tetragonal Hf4NbN4 (hafnium niobium nitride) [I4/m], (001) surface by r²SCAN -> surface energy per unit area 1.8 J/m^2
NaPb3 [Pm-3m] by r²SCAN -> calculated band gap 0.0 eV [measured: band gap 0 eV (cubic, a metal, no gap)]
AgCdAlTe3 [I-42d] by DD-r²SCANH with spin-orbit coupling -> difference between the lowest direct and fundamental band gaps (E_dir − Eg) in DD-r2SCANH 0.00 eV
cubic intermetallic ScPdCu4 [F-43m] by r²SCAN -> density 8.37 g/cm^3, formation energy ΔEcp relative to the most competing phases -29 meV atom⁻¹, atomization energy per atom 4.30 eV per atom, total density of states (TDOS) at EF 0.71 per eV per atom
rhombohedral CdCN2 [R-3m] by r²SCANh -> calculated lowest direct bandgap 3.52 eV, calculated band gap with SOC 3.51 eV, density 4.81 g/cm^3, formation energy ΔEcp relative to the most competing phases -11 meV atom⁻¹
tetragonal LaCo2B2 (lanthanum cobalt boride) [I4/mmm] by r²SCAN -> electrical resistivity of a square nanowire 8 nm wide at 300 K (r2SCAN, with any SOC correction) 30.9 micro-ohm cm, electron transport relaxation time τtr at 300 K (Drude model, r2SCAN, incl. any SOC correction) 14.5 fs, electron-phonon resistivity at 77 K in the Ziman approximation 2.89 micro-ohm cm, plasma energy ħω_p calculated with r2SCAN, including any SOC shift 3.82 eV, phonon-limited TCR at 300 K (r2SCAN, including any SOC correction) 0.420 % per K, r2SCAN electrical resistivity anisotropy ratio (max/min, including any SOC correction) 1.40
BaZrSi3O9 [P-6c2] by r²SCAN -> Debye sound velocity 4.10 km/s, longitudinal sound velocity along the fastest direction 7.05 km/s, minimum acoustic velocity v_min over all propagation directions 3.63 km/s, longitudinal acoustic impedance of the polycrystalline aggregate 25.9 MRayl, κ_min (Cahill, 300 K) 1.11 W/m·K
tetragonal CuInSnSe4 (copper indium tin selenide) [I-4] by first-order quasi-harmonic phonons in HSE06 (with r²SCAN's k-mesh correction) -> HSE06 equilibrium volume at 300 K with phonon contributions 27.71 Å³/atom, fraction of the positive expansion contribution compensated by NTE modes (mode Grüneisen parameter γi < 0) at 300 K, calculated with HSE06 2 %
tetragonal intermetallic Mn7Ni9 [I4/mmm] by r²SCAN (remark: the magnetic order is undecided) -> magnetic moment 0.3 μB/atom
cinnabar (HgS) [P3121] by r²SCAN+rVV10 -> volume 24 Å³/atom [measured: volume 23.55 Å³/atom (diffraction)]
cubic Li3SbO4 [I-43m] by r²SCAN -> shear elastic modulus 69 GPa, elastic modulus 169 GPa
tetragonal Hg2SiSe4 [I-42m] by r²SCAN+rVV10 -> shear elastic modulus 13 GPa, elastic modulus 36 GPa
triclinic SnV3O8 (tin vanadium oxide) [P1] by HSE06 (remark: without scattering by spins) -> phonon thermal conductivity along a at 300 K from the BTE with HSE06 force constants 9.62 W/m·K, bb component of the lattice thermal conductivity tensor at 300 K (BTE with HSE06 force constants) 10.27 W/m·K, phonon thermal conductivity along c at 300 K from Boltzmann transport calculations with the HSE06 hybrid functional 7.63 W/m·K, directionally averaged lattice thermal conductivity κL of the isotopically pure crystal at 300 K from the HSE06 phonon BTE 9.27 W/m·K, BTE-calculated κ_latt in the direction of easiest heat flow at 300 K (DFT-HSE06) 10.60 W/m·K
Y2CSe [R-3m] by rev-vdW-DF2 -> ΔHf -1.3 eV per atom
triclinic Bi3InTa4O16 (bismuth indium tantalum oxide) [P1] by r²SCAN -> magnetic moment 0.0 μB/atom
RhSn2 [I4/mcm] by the Boltzmann equation for a metal (r²SCAN, scaled by Ziman's formula, with PBEsol's spin-orbit correction) -> r2SCAN Ziman electron-phonon resistivity at 77 K, SOC-corrected where applicable 3.72 micro-ohm cm
rhombohedral MgZnNi3O8 (magnesium zinc nickel oxide) [R3m] by r²SCAN+U -> density 4.86 g/cm^3, formation energy ΔEcp relative to the most competing phases 157 meV atom⁻¹
MgCdZn2S4 [I-42m] by HSE06 -> calculated band gap 3.2 eV
tetragonal LaC2 [I4/mmm] by r²SCAN -> bulk elastic modulus 97 GPa [measured: bulk modulus 76.3 GPa (tetragonal CaC2-type, 300 K, synchrotron powder XRD in diamond anvil cell)]
delafossite AgAlO2 [R-3m] by PBEsol, with HSE06's band energies -> n-type weighted mobility μn(md*/m0)^(3/2) 70 cm2/V·s, electron mobility μn parallel to c (tetragonal, trigonal or hexagonal symmetry) 240 cm2/V·s
orthorhombic Cs3AuGe4 (cesium gold germanide) [Pmmn] by r²SCAN -> maximum directional lattice thermal conductivity at 300 K from the Boltzmann transport equation with r2SCAN 0.58 W/m·K
rhombohedral ZrSn(BO3)2 [R-3] by r²SCANh (remark: without LO-TO splitting) -> highest optical phonon frequency at Γ 1252 cm⁻¹
Ag3SbTe3 [R-3], temperature: 300, carriers: holes, doping: 19 by r²SCAN -> μh (AMSET, 300 K, second-best axis) 70 cm2/V·s, fraction of hole scattering due to polar phonons in the pure crystal at 300 K 95 %, hole POP scattering rate at 300 K (undoped crystal) 55.3 per ps, AMSET carrier mobility at a p-type doping level of 10¹⁹ cm⁻³ and T = 300 K 129 cm2/V·s, p-type conductivity at p = 10¹⁹ cm⁻³ and 300 K (AMSET) 207 S/cm, hole deformation potential 2.8 eV
pyrochlore La2Hf2O7 [Fd-3m], (111) surface by r²SCAN+rVV10 -> surface energy per unit area 1.4 J/m^2
rhombohedral intermetallic Ca2Rh3Ga [R-3m] by r²SCAN -> ΔHf -0.6 eV per atom
monoclinic Cs2Ti4O9 (cesium titanium oxide) [C2/m] by HSE06 -> calculated lowest direct bandgap 4.85 eV
V4W3Al [Pmmm] by r²SCAN -> ΔHf -0.1 eV per atom
monoclinic Pt2PdSi (platinum palladium silicide) [C2/m], spin-orbit: if heavy by the bands' velocities (r²SCAN, with PBEsol's spin-orbit correction) -> plasma energy ħω_p calculated with r2SCAN, including any SOC shift 2.12 eV
monoclinic V5O12 (vanadium oxide) [P2_1/c] by r²SCAN+U -> density 2.97 g/cm^3, formation energy ΔEcp relative to the most competing phases 28 meV atom⁻¹
Cu2MoO5 [C2/m] by HSE06, of the electrons alone, at long wavelengths -> birefringence Δn 0.166, refractive index 1.967
monoclinic Li2Ti4O9 (lithium titanium oxide) [C2/m] by r²SCANh, of the electrons alone, at long wavelengths -> birefringence Δn 0.295, refractive index 1.972
rhombohedral Ge5Te6 [R-3m] by HSE06+D3 (remark: without scattering by electrons; metallic, and in good metals electrons carry most of the heat; the lattice part leaves out scattering by electrons, so may be too high) -> r²SCAN Wiedemann-Franz electronic thermal conductivity κel at 300 K 6.90 W/m·K, directionally averaged lattice thermal conductivity κL of the isotopically pure crystal at 300 K from the HSE06 phonon BTE 3.00 W/m·K